Calculated properties

Calculations on TaMoW2 [F-43m] with SevenNet-0 (machine-learned potential) yield an average volume per atom of 16.5 Å^3/atom. Calculations on 1T-PtSe2 [P-3m1] ((0001) in-plane biaxial strain of +0.75%) with optB88-vdW yield an average volume per atom of 21.9 Å^3/atom. In the lab, unstrained PtSe2 (P-3m1) shows a volume of 20.18 Å³/atom (diffraction). With PBEsol+D3(BJ), we obtain for ordered MgS0.5Se0.5 [R-3m] ((11-20) in-plane biaxial strain of -2.4%) an average volume per atom of 17.8 Å^3/atom. With DFT (PBEsol), we obtain for ScInS2Se [P2/m] an average volume per atom of 22.5 Å^3/atom. Calculations on Cr4OS3Br4 [Pmm2] with rev-vdW-DF2 yield an average volume per atom of 21.1 Å^3/atom. With PET-MAD-S 1.6 (machine-learned potential), we obtain for AgGaOS [Pmm2] (-3.6% biaxial strain in the (010) plane) an average volume per atom of 16.5 Å^3/atom. With PBE+U, we obtain for WCrO3F2 [P21/m] an average volume per atom of 14.2 Å^3/atom. With PET-MAD-S 1.6 (machine-learned potential), we obtain for YSc4N5 [I4/m] an average volume per atom of 12.0 Å^3/atom. Calculations on Sn3SiO8 [Immm] (+2.25% biaxial strain in the (001) plane) with MACE-MPA-0 (machine-learned potential) yield an average volume per atom of 11.8 Å^3/atom. Calculations on Ba2ZrNbO6 [P4/mmm] (P4/mmm symmetry prior to optimization) with DFT (PBE) yield an average volume per atom of 14.6 Å^3/atom. With r2SCAN meta-GGA, we obtain for ordered Sn0.25Si0.75 [P3m1] ((0001) in-plane biaxial strain of +0.8%) an average volume per atom of 23.9 Å^3/atom. With MACE-MPA-0 (machine-learned potential), we obtain for MgZnSiO4 [Imma] (under uniaxial strain of +1.2% in the [010] direction) an average volume per atom of 10.0 Å^3/atom. Calculations on WPtSi [Cmcm] with DFT-LDA yield an average volume per atom of 14.5 Å^3/atom. With GFN1-xTB (tight binding), we obtain for α-Si3N4 [P31c] an average volume per atom of 11.4 Å^3/atom. As measured, it has a volume of 10.49 Å³/atom (diffraction). Calculations on scheelite LaNbO4 ((001) in-plane biaxial strain of -0.75%) with DFT (PBE) yield an average volume per atom of 14.3 Å^3/atom. When unstrained LaNbO4 (C2/c) is measured, the volume is 13.95 Å³/atom (diffraction). Calculations on Ti4VN5 [R-3m] ((11-20) in-plane biaxial strain of +1.5%) with DFT (PBEsol) yield an average volume per atom of 9.3 Å^3/atom.